Simulation summary

According to HSE06+D3(BJ), ditellurium iodide (space group C2/m) has a conduction-band effective mass of 0.24 mₑ.

When Ga2La (P6/mmm) is measured, the formation enthalpy is -207 kJ/mol (298.15 K, liquid gallium solution calorimetry). According to GGA-PBEsol, Ga2La (space group Fd-3m) has a heat of formation of -0.6 eV/atom.